Calculated properties

* Hf3Si3P8 [Imm2]: LDA enthalpy of formation -0.34 eV atom⁻¹
* Pb2InNbO6 (lead indium niobium oxide) [Amm2], +2% equibiaxial strain in (100): SevenNet-0 (machine-learned potential) mean atomic volume 15.7 Å³ per atom
* Co-Cu compound Co7Cu [C2/m], uniaxial strain ∥ [001]: +0.5%: vdW-DF-C09 calculated energy band gap 0.00 eV
* Ge2SiCN4O2 [P1]: PBEsol direction-averaged hole mass mh (harmonic mean) 1.584 mₑ
* NdCo4B (neodymium cobalt boride) [P6/mmm]: PBE mean atomic volume 12.8 Å³ per atom [measured: volume = 12.84 Å³/atom (diffraction)]
* rock-salt ZrO [Fm-3m]: r2SCAN mean atomic volume 12.0 Å³ per atom [measured: volume = 12.33 Å³/atom (diffraction)]
* HfZr3O8 [I-42m]: LDA (remark: doubtful) direction-averaged hole mass mh (harmonic mean) 1.625 mₑ
* AuCuO4 (gold copper oxide) [Amm2], under an applied pressure of 1 GPa: vdW-DF-C09 calculated energy band gap 0.00 eV
* HfZr2TiO8 (hafnium zirconium titanium oxide) [Pm], +1.5% equibiaxial strain in (001): SevenNet-l3i5+D3(BJ) (machine-learned potential) mean atomic volume 20.3 Å³ per atom
* Na3MnCPO7 [P21/m], -0.8% uniaxial strain along [010]: PBEsol longest Mn–neighbour distance in the first coordination sphere 2.385 angstrom, ⟨ε⊥⟩ 0.188 %
* TaN (tantalum nitride) [P63mc]: optB88-vdW mean atomic volume 13.1 Å³ per atom [measured: TaN (P6/mmm): volume = 11.28 Å³/atom (diffraction)]
* SnSSe [Cm], +0.8% equibiaxial strain in (001): PET-OMat-S+D3(BJ) (machine-learned potential) mean atomic volume 24.3 Å³ per atom